Calculated properties

1. MnAu₃ (Pm3̄m): DFT (r2SCAN) (remark: not the ground state) N(E) within ~0.2 eV of EF 0.382 states/eV per atom, average Fermi velocity 9.013 10⁵ m/s, electron spin polarization in an energy window around EF -25.84 %, maximum local spin moment 4.370 Bohr magnetons
2. KGa₆ (Pm3̄m): DFT (LDA) volume 30.1 Å³/atom
3. GdZnSi (P6̄m2): PBEsol+SOC N(E) within ~0.2 eV of EF 0.498 states/eV per atom, maximum local spin moment 6.825 Bohr magnetons, largest single-atom μ_orb (magnitude) 0.027 Bohr magnetons
4. MnAlGe (Pmmn), magnetic ordering: 90° spiral: DFT (LDA) N(E) within ~0.4 eV of EF 0.926 states/eV per atom, maximum local spin moment 0.864 Bohr magnetons [expt.: MnAlGe (P4/nmm): ordered moment = 1.4 μB (powder, for Mn, neutron diffraction)]
5. La3Pt2N3P2 (I4/mmm): vdW-DF2 N(E) within ~0.2 eV of EF 0.345 states/eV per atom
6. Nb₄CoPt₃Al₄ (Pm): MACE-MPA-0 (machine-learned potential) volume 15.7 Å³/atom
7. Ca2PbCl6 (P-31c): DD-r2SCANH computed band gap Eg 6.67 eV
8. Ni₅AgIn₉ (P31m), ε_biax = +1% in the (0001) plane: hybrid DFT (HSE06) computed band gap Eg 0.00 eV